Benchmark for simmonsite Na2LiAlF6

### Volume
| source | value | notes |
|---|---|---|
| AFQMC on the volume (with the RPA's size correction and r2SCAN's curve) | 10.39 Å³/atom | calculated |
| the RPA on the volume (on PBEsol's orbitals) | 10.47 Å³/atom | calculated |
| DFT-PBE | 11.02 Å³/atom | calculated |
| r2SCAN+rVV10 | 10.18 Å³/atom | calculated |
| PBE0 | 10.57 Å³/atom | calculated |
| DFT (r2SCAN) | 10.34 Å³/atom | calculated |
| lab | 10.65 Å³/atom | diffraction |